r²SCAN run on As2 Mg1 Si1 (P41212) finished: volume = 24.4 Å³ per atom
HSE06 run on Cd1 In1 Li1 Mg1 Te4 (I-4) finished: volume = 34.0 Å³ per atom
r2SCAN+D4 run on Li2Ag4Te3 (P-3m1) finished: volume = 23.7 Å³ per atom
r²SCAN run on B3 Ru7 (P63mc) finished: volume = 11.3 Å³ per atom [experiment: volume 11.37 Å³/atom (diffraction)]